Simulation summary

crystal, symmetry, case, theory, result, experiment
wurtzite BeO, -, +3.6% [112̄0]/[11̄00] shear strain, WC, calculated smallest direct gap 7.226 eV, "unstrained BeO (wurtzite, P63mc): band gap = 10.59 eV"
rhombohedral CAl₄Cl₆O, R3m, -, r2SCAN+D3(BJ), calculated smallest direct gap 2.802 eV, -
monoclinic Rb₂LaInTe₄, P2/m, -, HSE06 hybrid DFT, calculated smallest direct gap 0.698 eV; directional harmonic mean hole mass ⟨1/m_h*⟩⁻¹ 0.406 mₑ, -
orthorhombic SiSe₂, Ibam, -, TASK, calculated smallest direct gap 3.512 eV, -
monoclinic TlAsP₂Te₆, P2₁, -, DFT-LDA, calculated smallest direct gap 0.498 eV, -
orthorhombic ZrSnTe₄, Cmc2₁, "+2.25% strain along [010], no Poisson relaxation", B1WC, calculated smallest direct gap 1.022 eV, -
MgHgCdS3, P3m1, on the lattice of MgHgZnS3, PBE0, calculated smallest direct gap 2.523 eV, -
trigonal Mg₂SiO₄, P3̄m1, (0001) plane strained biaxially by -0.8%, r2SCANh, calculated smallest direct gap 6.591 eV, "unstrained Mg2SiO4 (forsterite, Pnma): band gap = 8.8 eV (298 K, approximate value)"
orthorhombic Ba₂Lu₂S₅, Ima2, -, HSE06 hybrid DFT, calculated smallest direct gap 2.885 eV, -
rhombohedral LiH₃N₃C₃S₃Cl, R3m, -, PBEsol0, calculated smallest direct gap 3.868 eV, -
monoclinic Ba₂YInAg₂S₂Se₄, C2/m, -, DFT (PBEsol), calculated smallest direct gap 0.555 eV, -
C5H8Cl8V2O5, P21/c, -, HSE06+D3(BJ), calculated smallest direct gap 2.098 eV, -
C7H7IN2O, P-1, at 2 GPa, r2SCAN+D3(BJ), calculated smallest direct gap 3.840 eV, -
rhombohedral N, R3̄c, +2.4% [11̄00]/[112̄0] shear strain, DD-RSH-CAM, calculated smallest direct gap 15.00 eV, "N2 (Pa-3): optical gap = 8.5 eV (film, 6 K, VUV absorption)"
orthorhombic Cs₂ZnClI₃, Immm, -, r2SCAN0, calculated smallest direct gap 3.916 eV, -
rhombohedral Y₃ScO₆, R3̄, under 16 GPa, HSE06 hybrid DFT, calculated smallest direct gap 6.696 eV, -